Computed values

Experimentally, PaO (Fm-3m) has a volume of 14.91 Å³/atom (diffraction).
Q: What does r2SCAN give for PaO [Fm-3m, #225]?
A: The cell volume per atom is 15 Å³/atom.

Task: estimate the r2SCAN+rVV10 result for SnPbTl<sub>2</sub>F<sub>6</sub> [R3, #146].
Answer: cell volume per atom 19 Å³/atom

Measurements on FeKRb2F6 (Fm-3m) find a volume of 17.44 Å³/atom (293 K, diffraction).
Task: estimate the PBEsol result for FeKRb<sub>2</sub>F<sub>6</sub> [P2<sub>1</sub>/c, #14].
Answer: cell volume per atom 17 Å³/atom

Q: What does r2SCAN give for YFeSnH [P4/nmm]?
A: The cell volume per atom is 17 Å³/atom.

Task: estimate the r2SCAN+rVV10 result for CoNaGe<sub>2</sub>O<sub>6</sub> [C2/c, #15].
Answer: cell volume per atom 11 Å³/atom

Q: What does r2SCAN give for trigonal cesium yttrium magnesium chloride CsYMgCl6 [No. 149]?
A: The cell volume per atom is 34 Å³/atom.

Task: estimate the r2SCAN result for ordered Na<sub>0.25</sub>Li<sub>0.75</sub>N [Pmmm, #47].
Answer: cell volume per atom 11 Å³/atom

Task: estimate the r2SCAN result for PdNa<sub>6</sub>I<sub>8</sub> [Fm-3m, #225].
Answer: cell volume per atom 35 Å³/atom

Q: What does PBE0 give for ThBaF<sub>6</sub> [P-6, #174]?
A: The cell volume per atom is 18 Å³/atom.

When VFeO4 (Cmcm) is measured, the volume is 11.86 Å³/atom (diffraction).
Q: What does PBE give for VFeO<sub>4</sub>-II?
A: The cell volume per atom is 12 Å³/atom.

Experimentally, TlTe (I4/mcm) has a volume of 32.37 Å³/atom (diffraction).
Q: What does r2SCAN+rVV10 give for TlTe [I4/mcm]?
A: The cell volume per atom is 33 Å³/atom.

Task: estimate the r2SCAN result for ZnHgBa [Pnma, #62].
Answer: cell volume per atom 28 Å³/atom

Q: What does r2SCAN give for CoPt5P [P4/mmm]?
A: The cell volume per atom is 15 Å³/atom.

Q: What does PBE give for Nb<sub>3</sub>C<sub>2</sub> [R-3m, #166] (spin-paired calculation)?
A: The cell volume per atom is 13 Å³/atom.

Q: What does r2SCAN give for Cm<sub>2</sub>RuSi<sub>3</sub> [Fmmm, #69]?
A: The cell volume per atom is 20 Å³/atom.

Q: What does r2SCAN+rVV10 give for Sn<sub>2</sub>NaCl<sub>5</sub> [I4/mcm, #140]?
A: The cell volume per atom is 25 Å³/atom.

In the lab, UPtGe (Imm2) shows a volume of 19.36 Å³/atom (diffraction).
Task: estimate the r2SCAN result for UPtGe [R3m].
Answer: cell volume per atom 23 Å³/atom

Task: estimate the r2SCAN+U result for GdFeF6 [R-3].
Answer: cell volume per atom 16 Å³/atom

Task: estimate the r2SCAN+rVV10 result for Cs2NaAgBr6 [I4/m].
Answer: cell volume per atom 33 Å³/atom

In the lab, AgAuCd2 (Fm-3m) shows a volume of 18.35 Å³/atom (diffraction).
Task: estimate the r2SCAN result for AgAuCd2 [Fm-3m].
Answer: cell volume per atom 19 Å³/atom

Task: estimate the r2SCAN result for TiAlCsO<sub>4</sub> [R-3m, #166].
Answer: cell volume per atom 20 Å³/atom

Task: estimate the r2SCAN result for Sc<sub>3</sub>LaS<sub>6</sub> [C2/m, #12].
Answer: cell volume per atom 24 Å³/atom

Task: estimate the r2SCAN+rVV10 result for FeTiAs [P4/nmm, #129] (spin-paired calculation).
Answer: cell volume per atom 14 Å³/atom

In the lab, AlBO3 (R-3c) shows a volume of 7.91 Å³/atom (diffraction).
Q: What does r2SCAN give for AlBO3 [P21/c]?
A: The cell volume per atom is 9 Å³/atom.

In experiments on La2O3 (Ia-3), the volume is 18.62 Å³/atom (diffraction).
Q: What does r2SCAN give for La<sub>2</sub>O<sub>3</sub> [R-3c, #167]?
A: The cell volume per atom is 18 Å³/atom.

Task: estimate the r2SCAN result for KTlAl2O4 [R-3m].
Answer: cell volume per atom 16 Å³/atom

Task: estimate the r2SCAN+U result for ZrCeSr<sub>2</sub>O<sub>6</sub> [P2<sub>1</sub>/c, #14].
Answer: cell volume per atom 15 Å³/atom

Q: What does r2SCAN+rVV10 give for Lu<sub>3</sub>Rb<sub>3</sub>Te<sub>2</sub>S<sub>4</sub> [P-3m1, #164]?
A: The cell volume per atom is 29 Å³/atom.

Q: What does r2SCAN+U give for V<sub>2</sub>FeSbO<sub>8</sub> [Imm2, #44]?
A: The cell volume per atom is 10 Å³/atom.

Measurements on NaSiBO4 (P63) find a volume of 10.25 Å³/atom (diffraction).
Task: estimate the r2SCAN result for NaSiBO<sub>4</sub> [P6<sub>3</sub>, #173].
Answer: cell volume per atom 10 Å³/atom

Task: estimate the PBE result for SbBO3 [C2].
Answer: cell volume per atom 19 Å³/atom

In experiments on VP2O7 (P21), the volume is 12.38 Å³/atom (diffraction).
Task: estimate the r2SCAN+U result for VP<sub>2</sub>O<sub>7</sub> [C2, #5].
Answer: cell volume per atom 11 Å³/atom